Mg3CdZn2Te6 [P3m1] by revPBE → effective mass of electrons 0.12 mₑ
IrAl3 [Pmm2] by GGA-PBEsol → volume 14.4 Å³/atom
CuGaSi [P4/nmm], (001) plane strained biaxially by -3% by PET-MAD-S 1.6 (machine-learned potential) → volume 15.4 Å³/atom
wurtzite ZnO [P6_3mc] by HSE06@PBE → calculated Eg 2.58 eV [experiment: band gap = 3.37 eV (powder, 10 K, photoluminescence)]
SnGe [F-43m] by r²SCAN → volume 28.8 Å³/atom
Sn3GeO8 [C2/m], ε_[010] = -2.4%, uniaxial by GGA-PBEsol → calculated Eg 1.06 eV
InSc2N3 [P-3m1], (0001) plane strained biaxially by -0.8% by SevenNet-0 (machine-learned potential) → volume 11.8 Å³/atom
Pb2CdSn3Te6 [P4/mmm], ε_[110] = -1%, uniaxial by GGA-PBE → strain energy per atom 1.123 meV atom⁻¹, σ_uniaxial (tensile > 0) -1.101 GPa
HfTi3O8 [P-4m2] by GGA-PBE → volume 12.3 Å³/atom
Na6CTe [R-3m] by GGA-PBE → D(E) averaged from about 0.2 eV below to about 0.2 eV above EF 0.369 states/eV per atom
Ni2Bi3 [P-3m1] by AM05 → D(E) averaged from about 0.2 eV below to about 0.2 eV above EF 0.647 states/eV per atom
RhCo [P-6m2], (0001) plane strained biaxially by -1% by PET-OMat-S (machine-learned potential) → strain energy per atom 2.845 meV atom⁻¹, avg. in-plane stress (+ = tension) -3.529 GPa
Ge2V2Te5 [P-3m1], ordered P-3m1 structure with 43% unlike-atom pairs by rVV10 → volume 27.5 Å³/atom
Ga2AlP3 [Cmc2_1], ordered Cmc21 structure with 56% unlike-atom pairs by MACE-MPA-0 (machine-learned potential) → ΔHf -0.49 eV/atom
clinoenstatite (MgSiO3) [P21/c], -1.6% biaxial strain in the (010) plane by mBJ → effective mass of electrons 0.50 mₑ
HfCd2 [Fd-3m], on the lattice of HfZn2 by CHGNet 0.3.0 (machine-learned potential) → polycrystalline longitudinal elastic wave velocity vl 5.289 km s⁻¹, isotropic aggregate VS 2.629 km s⁻¹, Debye characteristic temperature from elastic data 344.4 K
W3MoS7Se [P3m1], -1.5% uniaxial strain along [1-100], other dimensions held by PBE+D3(BJ) → reciprocal of the direction-averaged inverse hole effective mass 0.888 mₑ, strain energy per atom 3.251 meV atom⁻¹, σ_uniaxial (tensile > 0) -3.812 GPa
CdZn2SSe2 [Cm], uniaxial [100] strain of +1%, laterally clamped by GGA-PBE → average nearest-neighbor distance ⟨dNN⟩ 2.450 Å, d_min(Cd–first shell) 2.574 Å, maximum distance from Cd to its first-shell neighbors 2.681 Å
BiFe2AlO6 [R3], (0001) plane strained biaxially by -1.5% by GGA-PBE → length of lattice vector a 5.176 Å, lattice constant c 14.37 Å, mass density 6.628 g/cm3, average nearest-neighbor distance ⟨dNN⟩ 1.969 Å, d_min(Al–first shell) 1.943 Å, maximum distance from Al to its first-shell neighbors 1.948 Å
ZrTiGe2 [Amm2], (001) plane strained biaxially by -2% by LDA → D(E) averaged from about 0.2 eV below to about 0.2 eV above EF 0.386 states/eV per atom, strain energy per atom 12.59 meV atom⁻¹, avg. in-plane stress (+ = tension) -6.013 GPa
Zr2TiN3 [C2/m], ordered C2/m structure with 50% unlike-atom pairs by GGA-PBE → ΔHf -1.69 eV/atom
CaCu5-type SrPt5, same cell size and shape as CaPt5 by AM05 → D(E) averaged from about 0.2 eV below to about 0.2 eV above EF 0.571 states/eV per atom
hcp Ag, initially HCP by LDA → volume 16.4 Å³/atom [experiment: volume = 17.81 Å³/atom (diffraction)]
Zr2HfCN2 [P3m1], same cell size and shape as Ti2HfCN2 by TPSS → D(E) averaged from about 0.2 eV below to about 0.2 eV above EF 0.246 states/eV per atom